With HSE06, we obtain for tetragonal thallium indium diselenide (I4/mcm) a theoretical E$_{g}$^dir of 1.10 eV and a theoretical E$_{gap}$ with SO coupling of 0.89 eV. In experiments on it, the smallest direct gap is 1.36 eV (TlSe type, single crystal, forbidden direct transition fit, optical absorption) and the band gap is 1.22 eV (single crystal, 300 K, indirect).

With r²SCAN, we obtain for zinc aluminate spinel (Fd-3m) a theoretical E$_{g}$^dir of 4.77 eV.

Calculations on LaPrNi$_{8}$Ru$_{2}$ (Pmm2) with r²SCAN (remark: 4f moments left out) yield a largest atomic magnetic moment of 1.21 μ_B, a magnetisation μ$_{0M}$ of 0.45 T, a spin polarization ratio at the Fermi energy (absolute value) of 53 % and an energy by which FM order is favored over the best competing order of 15 meV per magnetic atom.

With r2SCAN+rVV10, we obtain for MgCdS2 (P212121) a mean atomic volume of 24.4 Å3/atom.

With r²SCAN, we obtain for ScTiNb$_{2}$C$_{3}$N (P4/nmm) a formation energy from the elements of -1.10 eV per atom.

With r2SCAN+rVV10, we obtain for Tl$_{2}$TeCl$_{6}$ (Fm-3m) a mean atomic volume of 27.8 Å3/atom. In experiments on it, the volume is 28.68 Å³/atom (diffraction).

With r2SCAN, initial state alone, we obtain for MgGeTeO$_{6}$ (P-31c) (element: O) a mean initial-state O 1s core-level binding energy of 526.68 eV and a range of initial-state O 1s binding energies across sites of 0.00 eV.

Calculations on NaLuP$_{2}$S$_{6}$ (C2) with r2SCAN+rVV10 yield a mass density of 3.26 g/cc, an energy relative to competing phases of 22 meV atom⁻¹ and a cohesive energy per atom of 4.15 eV per atom.

Calculations on NaAg$_{2}$MgZnGa$_{3}$S$_{8}$ (P2) with r²SCAN yield a mass density of 3.77 g/cc, an energy relative to competing phases of 41 meV atom⁻¹ and a cohesive energy per atom of 3.53 eV per atom.

Calculations on PbMg$_{24}$Zn$_{7}$O$_{32}$ (Pm-3m) with an optimally tuned hybrid (PBE-based) yield a tuned short-range Hartree–Fock exchange fraction of 30.2 % and a WF spread Ω for the orbital used to tune the hybrid of 0.89 Å².

With r²SCAN, we obtain for Rh$_{3}$As$_{2}$Se$_{4}$ (Pbca) a mass density of 7.94 g/cc, an energy relative to competing phases of 32 meV atom⁻¹, a cohesive energy per atom of 4.16 eV per atom and a density of states at the Fermi level of 0.52 per eV per atom.

Calculations on Ca$_{3}$Mg$_{2}$Te$_{5}$ (10-12) (P6$_{3}$/mmc) with r2SCAN+rVV10 yield a specific surface energy of 0.71 J m-2.

With r²SCAN, we obtain for RbLuO$_{2}$ (R-3m) a magnetization M of 0.00 μB per atom.

With r²SCAN, we obtain for ordered HfGe$_{0.5}$Si$_{1.5}$ (102) (Amm2) (slab: large) a hydrogen adsorption energy calculated with the r²SCAN functional of -0.50 eV.

Calculations on CuNiF$_{6}$ (01-12) (R-3) with r2SCAN+U+rVV10 yield an IP of 9.80 eV.

Calculations on AgBeGaTe3 (Cc) with r2SCAN+rVV10 yield a bulk modulus B$_{0}$ of 53 GPa.

With derived from HSE06, and from the study of a defect (r2SCAN+rVV10, against HSE06's band edges), we obtain for a Sn-for-Sb substitution (SnSb) in MgSb$_{2}$S$_{4}$ (Pnma) an impurity acceptor level depth, measured from the closest band edge of 0.74 eV.

Calculations on Y$_{5}$TaWO$_{12}$ (P-1) with r²SCAN yield a mass density of 6.60 g/cc, an energy relative to competing phases of 38 meV atom⁻¹ and a cohesive energy per atom of 7.22 eV per atom.

With r²SCAN, we obtain for SrAl$_{2}$Te$_{4}$ (110) (I422) a specific surface energy of 0.32 J m-2.

With r²SCAN, we obtain for MoAs$_{2}$S (P-1) a modulus of rigidity of 40 GPa and a Young's modulus E of 99 GPa.

Calculations on Ni3GeSi5 (P4/nmm) with r²SCAN yield a mean atomic volume of 13.4 Å3/atom.

Calculations on Zn$_{6}$GaHfSnO$_{4}$N$_{5}$ (Cc) with HSE06 yield a magnetization M of 0.00 μB per atom.

With r²SCAN, we obtain for Ba3Ta3O10 (Cmcm) a magnetization M of 0.00 μB per atom.

Calculations on AgCo$_{7}$Au$_{8}$O$_{16}$ (P-3m1) with r2SCAN+U yield a modulus of rigidity of 67 GPa and a Young's modulus E of 179 GPa.

Calculations on MgTi$_{6}$Ru$_{7}$ (3-1-21) (R-3) with r²SCAN yield a specific surface energy of 2.85 J m-2.

With r2SCAN+rVV10, we obtain for KSc$_{28}$As$_{24}$Te$_{8}$ (P-3m1) a ⟨γ⟩_Wulff of 0.38 J m-2, a proportion of the equilibrium particle surface occupied by the dominant facet type of 66 %, an equilibrium crystal shape (ECS) flatness of 4.57, an elongation of the Wulff polyhedron of 1, a Wulff crystal sphericity of 0.61 and a formation energy E$_{f}$ of 5 nm NPs of -1.402 eV per atom.

With r²SCAN, we obtain for the (100) surface of MgAl2O4 spinel (Fd-3m) a χ (semilocal DFT) of 0.50 eV and a VBM depth below vacuum (semi-local functional) of 6.73 eV.

Calculations on alpha-sodium ferrite with r2SCAN+U yield a modulus of rigidity of 81 GPa and a Young's modulus E of 200 GPa.

With learned potential, on a structure that it relaxed and DFT didn't, we obtain for Ni$_{5}$Ga$_{2}$N (010) (Cmmm) (slab: large) a COOH adsorption energy from a machine learning potential (structure relaxed with that potential, not DFT) of -0.47 eV, a HCOO adsorption energy from a machine learning potential (structure relaxed with that potential, not DFT) of -0.56 eV and a COOH adsorption energy minus HCOO adsorption energy from a machine learning potential on its own optimised structure without DFT reoptimisation of 0.10 eV.

Calculations on TaGa2Al (P4/mmm) with r²SCAN yield a mass density of 9.21 g/cc, an energy relative to competing phases of 240 meV atom⁻¹, a cohesive energy per atom of 4.36 eV per atom and a density of states at the Fermi level of 0.51 per eV per atom.

Calculations on BaMnO$_{2}$ (P3$_{1}$21) with r2SCAN+U yield a largest atomic magnetic moment of 3.81 μ_B, a magnetisation μ$_{0M}$ of 0.00 T and an energy by which FM order is favored over the best competing order of -86 meV per magnetic atom.

Calculations on Zr$_{11}$Ge$_{5}$O$_{32}$ (P-4) with GGA-PBEsol yield a theoretical band gap E$_{g}$ of 3.80 eV.